First-principles data

Pt₅Rh (No. 65)
functional: DFT-HSE06
calculated band-gap energy: 0.00 eV

PtPdGe (No. 129)
functional: HSE12s+SOC
calculated band-gap energy: 0.00 eV

Cu₂BeGeTe₂Se₂ (No. 5)
functional: DFT (LDA)
calculated band-gap energy: 0.00 eV

NiIrBaAs₂ (No. 119)
functional: HSEsol+SOC
calculated band-gap energy: 0.00 eV

D022 VAl3 (I4/mmm), +0.5% biaxial strain in the (110) plane
functional: r²SCAN-L
calculated band-gap energy: 0.00 eV

β-BeO, +1% uniaxial deformation along [110]
functional: MN15
calculated band-gap energy: 10.63 eV
experiment: unstrained BeO (wurtzite, P63mc): band gap 10.5 eV (approximate value)

MoO₂ (No. 160)
functional: SOGGA11-X
calculated band-gap energy: 2.58 eV

skippenite (Bi₂Se₂Te) (No. 166)
functional: r²SCANh
calculated band-gap energy: 1.39 eV
experiment: Bi2Se2Te (alloy, R-3m): band gap 0.25 eV (ARPES at 10-80 K)

GaAlSb2 (Pmm2)
functional: DFT-r2SCAN
calculated band-gap energy: 0.95 eV

ZnMgS₂ (No. 26)
functional: DSH
calculated band-gap energy: 4.62 eV

CaAs₂S₃O (No. 8)
functional: DFT-PBEsol
calculated band-gap energy: 1.20 eV

SnSe (No. 156), lattice fixed to that of SnS
functional: DFT-HSE06
calculated band-gap energy: 0.00 eV
experiment: unstrained SnSe (Pnma): band gap 0.9 eV (indirect)